Task: estimate the r²SCAN result for Ce2Cl5O2 [Cmmm].
Answer: density of electronic states g(E) within roughly 0.2 eV on either side of the Fermi level 0.796 states/eV per atom

Task: estimate the GGA-PBEsol result for SiW2 [P-31m].
Answer: density of electronic states g(E) within roughly 0.2 eV on either side of the Fermi level 0.408 states/eV per atom

Q: What does r2SCAN-L give for Se4Ti5 [I4/m]?
A: The density of electronic states g(E) within roughly 0.2 eV on either side of the Fermi level is 0.773 states/eV per atom.

Q: What does AM05 give for CuSe2Sr [Cmcm] (-1.2% isotropic strain within the (001) plane)?
A: The density of electronic states g(E) within roughly 0.2 eV on either side of the Fermi level is 0.141 states/eV per atom.

Task: estimate the GGA-PBEsol result for Nb2O6W [C2] (at the lattice parameters of WTi2O6).
Answer: density of electronic states g(E) within roughly 0.2 eV on either side of the Fermi level 0.655 states/eV per atom

Q: What does r²SCAN give for Mo4W3 [Fmm2]?
A: The density of electronic states g(E) within roughly 0.2 eV on either side of the Fermi level is 0.520 states/eV per atom.

Task: estimate the OFR2 result for WLi6 [Fm-3m] (remark: doubtful: a missing or small moment may come from starting with too little spin, or none).
Answer: density of electronic states g(E) within roughly 0.2 eV on either side of the Fermi level 1.845 states/eV per atom

Task: estimate the WC result for Co4Ge5Ta [P4/mmm].
Answer: density of electronic states g(E) within roughly 0.2 eV on either side of the Fermi level 0.786 states/eV per atom, spin polarisation of the electronic states near the Fermi level -44.35 % and maximum atom-resolved spin moment 0.717 Bohr magnetons

Task: estimate the MS1 result for GaNi3 [I4/mmm] (remark: doubtful: the average over energy may be far from the value at the Fermi level itself, and can even change the other way).
Answer: density of electronic states g(E) within roughly 0.2 eV on either side of the Fermi level 1.442 states/eV per atom

Task: estimate the rev-vdW-DF2 result for Sn2TiTe2Se4 [C2/m] (-3% biaxial strain in the (001) plane, other dimensions held) (remark: doubtful: it relaxed to a cell whose proportions differ from the given one's by over 8%).
Answer: density of electronic states g(E) within roughly 0.2 eV on either side of the Fermi level 0.605 states/eV per atom, strain energy per atom 17.40 meV atom⁻¹ and ⟨σ∥⟩ (tension positive) -3.677 GPa

Q: What does rVV10 give for BiNSe2U2 [P-4m2]?
A: The density of electronic states g(E) within roughly 0.2 eV on either side of the Fermi level is 1.347 states/eV per atom, the spin polarisation of the electronic states near the Fermi level is 78.99 % and the maximum atom-resolved spin moment is 2.346 Bohr magnetons.

Task: estimate the r²SCAN result for In4Rh3 [R-3m].
Answer: density of electronic states g(E) within roughly 0.2 eV on either side of the Fermi level 0.484 states/eV per atom

Task: estimate the GGA-PBEsol result for SnTi3 [Pmmn] (+2% [001] uniaxial strain, lateral dimensions fixed).
Answer: density of electronic states g(E) within roughly 0.2 eV on either side of the Fermi level 1.117 states/eV per atom, strain energy per atom 3.989 meV atom⁻¹ and stress along the uniaxial loading direction (positive for tension) 4.009 GPa

Q: What does r²SCAN give for Al2CoCu [I4/mmm] (-1% strain applied along the [110] axis)?
A: The density of electronic states g(E) within roughly 0.2 eV on either side of the Fermi level is 0.465 states/eV per atom, the strain energy per atom is 0.589 meV atom⁻¹ and the stress along the uniaxial loading direction (positive for tension) is -1.396 GPa.

Task: estimate the r2SCAN+SOC result for AlGa3In2Zn2 [Immm].
Answer: density of electronic states g(E) within roughly 0.2 eV on either side of the Fermi level 0.316 states/eV per atom

Task: estimate the DFT-LDA result for Ga2Np [Fd-3m].
Answer: density of electronic states g(E) within roughly 0.2 eV on either side of the Fermi level 1.827 states/eV per atom, spin polarisation of the electronic states near the Fermi level 66.65 % and maximum atom-resolved spin moment 3.574 Bohr magnetons
Measurements on Ga2Np (P6/mmm) find an ordered moment of 2.39 μB (for Np, Mössbauer spectroscopy and magnetization).

Q: What does MS1 give for BaCuSn3 [I4mm] (at the lattice parameters of BaPdSn3)?
A: The density of electronic states g(E) within roughly 0.2 eV on either side of the Fermi level is 0.261 states/eV per atom.

Q: What does vdW-DF3-opt1 give for 211 MAX phase AlCZr2?
A: The density of electronic states g(E) within roughly 0.2 eV on either side of the Fermi level is 0.350 states/eV per atom.

Task: estimate the r²SCAN result for C2Hf4InSb [P-6m2] (at 7.5 GPa) (remark: doubtful: the average over energy may be far from the value at the Fermi level itself, and can even change the other way).
Answer: density of electronic states g(E) within roughly 0.2 eV on either side of the Fermi level 0.312 states/eV per atom

Task: estimate the MS-B86bl result for trimanganese silicide (Mn3Si) [Pm-3n] (moments aligned ferromagnetically).
Answer: density of electronic states g(E) within roughly 0.2 eV on either side of the Fermi level 1.209 states/eV per atom, spin polarisation of the electronic states near the Fermi level 42.65 % and maximum atom-resolved spin moment 0.746 Bohr magnetons
In the lab, Mn3Si (DO3, Fm-3m) shows an ordered moment of 1.7 μB (for Mn, B site, neutron diffraction).

Q: What does BEEF-vdW give for Cu2HgSnSeS2Te [Cm]?
A: The density of electronic states g(E) within roughly 0.2 eV on either side of the Fermi level is 0.098 states/eV per atom.

Task: estimate the r2SCAN+SOC result for Au2GaSn2 [Cmc2_1] (+2.4% strain applied along the [010] axis).
Answer: density of electronic states g(E) within roughly 0.2 eV on either side of the Fermi level 0.243 states/eV per atom, strain energy per atom 3.055 meV atom⁻¹ and stress along the uniaxial loading direction (positive for tension) 1.682 GPa

Q: What does HSE give for CuSb2Sn [I-42d] (+1.5% biaxial strain parallel to (001), zero out-of-plane strain)?
A: The density of electronic states g(E) within roughly 0.2 eV on either side of the Fermi level is 0.475 states/eV per atom.

Task: estimate the vdW-DF-cx+SOC result for CoIn3Ni2 [P-3m1].
Answer: density of electronic states g(E) within roughly 0.2 eV on either side of the Fermi level 0.733 states/eV per atom, maximum atom-resolved spin moment 0.595 Bohr magnetons and largest single-atom μ_orb (magnitude) 0.067 Bohr magnetons